cubic copper(I) phosphate (Cu$_3$PO$_4$) (P-43m)
functional: MS0
density of states within about 0.2 eV of the Fermi level: 0.251 states/eV per atom

cubic VSi (Fm-3m)
functional: HSE
density of states within about 0.2 eV of the Fermi level: 0.707 states/eV per atom
mean Fermi velocity: 5.213 10⁵ m/s

MgLa2Zn3 (P4/mmm)
functional: r2SCAN+SOC
density of states within about 0.2 eV of the Fermi level: 0.767 states/eV per atom

Ir5GaAl4 (P4/mmm), on the lattice of Co5GaAl4
functional: LDA
density of states within about 0.2 eV of the Fermi level: 0.224 states/eV per atom

La2Pd4GeSb3 (P-4m2)
functional: revTPSS
remark: doubtful
density of states within about 0.2 eV of the Fermi level: 0.377 states/eV per atom

tetragonal PdNi$_3$ (I4/mmm)
functional: r²SCAN
density of states within about 0.2 eV of the Fermi level: 1.271 states/eV per atom
spin polarisation near the Fermi level: -81.91 %
shear modulus (Hill average): 86.87 GPa
Young's modulus (Hill average): 228.3 GPa
elastic constant C11: 284.6 GPa
elastic constant C12: 165.6 GPa

PdCo2Pt5Ni2 (P2/m)
functional: optB86b-vdW
density of states within about 0.2 eV of the Fermi level: 1.200 states/eV per atom
spin polarisation near the Fermi level: -45.17 %
largest spin moment on one atom: 1.859 μB

L21 NbCo$_2$Al, -1% uniaxial strain along [001]
functional: vdW-DF-cx
density of states within about 0.2 eV of the Fermi level: 0.414 states/eV per atom
mean Fermi velocity: 2.820 10⁵ m/s
spin polarisation near the Fermi level: 31.64 %
largest spin moment on one atom: 0.991 μB
lab value: unstrained NbCo2Al (Fm-3m): ordered moment = 0.67 μB (for Co)